First-principles data

Formula  Symmetry  System  measured  Functional  Remark  Result
Ca4AgGeN2  Amm2, No. 38  -  -  SOGGA  -  DOS within ~0.2 eV of EF 0.199 states/eV per atom
Ni2Mo  P63/mmc, No. 194  -  -  SCAN  doubtful: it includes the strain energy of another functional's geometry  E_form 0.04 eV atom⁻¹
Cs2LiCrBr6  P-3m1, No. 164  120° spiral magnetic order  -  GGA-PBEsol  -  magnetization M 0.00 μB per atom
Pd2CuSn4  R-3m, No. 166  (11-20) biaxial strain, ε∥ = +3%, ε⊥ = 0  -  r²SCAN  -  DOS within ~0.2 eV of EF 0.384 states/eV per atom; strain energy Es 21.93 meV atom⁻¹; average in-plane stress (tensile positive) 5.179 GPa
Ge7C  P-43m  +1.6% biaxial strain in the (111) plane  -  r²SCAN  -  calculated E_gap 0.00 eV
VNi7  Fm-3m, No. 225  -  -  r²SCAN  doubtful  lattice constant a 7.000 Å; ρ_calc 8.943 g/cm³; average nearest-neighbour interatomic distance 2.475 Å
wurtzite GaAs  -  sheared by +5.4% between the [0001] and [1-100] axes  unstrained GaAs (zincblende, F-43m): refractive index = 3.6 (single crystal, n0)  TPSSh  -  optical absorption threshold at 10 per micron 2.558 eV; R at 589 nm 33.23 %; real part of the complex refractive index at 589 nm 3.710; extinction coefficient κ (λ = 589 nm) 0.206; real part of the complex refractive index at 193 nm 1.562; extinction coefficient κ (λ = 193 nm) 2.937
SrCrO2  P4/mmm, No. 123  keeping the SrCuO2 lattice  -  GGA-PBEsol  -  average nearest-neighbour interatomic distance 2.113 Å; average nearest-neighbor distance at the 4-coordinate Cr site 1.952 Å
WNb2Pt  Amm2  on the lattice of WMo2Pt  -  HSE  doubtful: a control may not isolate what it is meant to, or may not be quite as described  DOS within ~0.2 eV of EF 0.609 states/eV per atom
LuAsSb  P4/nmm  -  -  GGA-PBEsol  -  compression modulus 74 GPa
C7H5Br2NO2  P-1, No. 2  -  -  r²SCAN  doubtful  conduction-band effective mass 5.55 m₀
Hf3Ti2In3  Immm, No. 71  -  -  r²SCAN  -  maximum distance from Hf to its first-shell neighbors 3.203 Å
C12H10Cl2ZnN2O4  P-1, No. 2  uniaxially strained by -1.5% along [100]  -  HSE06+D3  -  calculated minimum direct band gap 3.943 eV; strain energy Es 0.334 meV atom⁻¹; longitudinal stress in uniaxial tension (+) or compression (−) -0.468 GPa
HfW2TaC4  C2/m, No. 12  -  -  r²SCAN  -  DOS within ~0.2 eV of EF 0.238 states/eV per atom
AgAl2S4  P-42m  -  -  BLYP  -  calculated E_gap 0.00 eV
IrCo3Ni  Imm2, No. 44  -  -  GGA-PBEsol  -  atomic volume 11.2 A^3/atom
SrCu2O2  I41/amd  +1.5% biaxial strain in the (110) plane  -  GGA-PBEsol  -  strain energy Es 2.699 meV atom⁻¹
Ti2P2O9  P21/c, No. 14  uniaxially strained by +0.8% along [010]  -  GGA-PBEsol  -  calculated E_gap 3.10 eV
Zr4ZnC2Bi  P-6m2, No. 187  (10-10) plane strained biaxially by +2%  -  r²SCAN  -  atomic volume 18.4 A^3/atom
Pb2HfSnO6  Fm-3m, No. 225  -  -  HSE  -  calculated minimum direct band gap 3.709 eV; directionally averaged hole effective mass (harmonic mean) 0.541 m₀
TaAu2Pd  Pmmn, No. 59  -  -  vdW-DF  -  DOS within ~0.2 eV of EF 0.621 states/eV per atom
O3-NaCoO2  R-3m  +1% uniaxial strain along [1-100]  -  GGA-PBEsol  -  atomic volume 9.3 A^3/atom
Ca4Ni4Si3Ge  R3, No. 146  (0001) plane strained biaxially by +3%  -  SevenNet-0 (machine-learned potential)  -  strain energy Es 8.086 meV atom⁻¹; average in-plane stress (tensile positive) 2.124 GPa
In4Pd2GaAl  P-6m2, No. 187  -  -  HSE  -  calculated E_gap 0.00 eV
CuCo5  Cmmm, No. 65  (100) plane strained biaxially by +1.5%  -  HSE  -  magnetization M 1.61 μB per atom
Cd3Zn2Se5  Imm2, No. 44  -  -  SevenNet-0+D3(BJ) (machine-learned potential)  -  E_form -0.60 eV atom⁻¹
B20 PtAl  -  uniaxially strained by +1.5% along [110]  -  MEAM (force field)  -  atomic volume 14.6 A^3/atom
Pt5Ag3  R-3m, No. 166  -  -  GGA-PBEsol  -  calculated E_gap 0.00 eV
Mo3Au  Pm-3n  -  -  HSE03  -  compression modulus 268 GPa
ScMnFe2C  P4/mmm, No. 123  -  -  LDA  -  magnetization M 0.35 μB per atom
MgRhF6  P3, No. 143  -  -  GGA-PBEsol  -  E_form -2.20 eV atom⁻¹
In3S4  Fd-3m, No. 227  -  volume = 22.02 Å³/atom (diffraction)  PET-OMat-S (machine-learned potential)  -  atomic volume 24.9 A^3/atom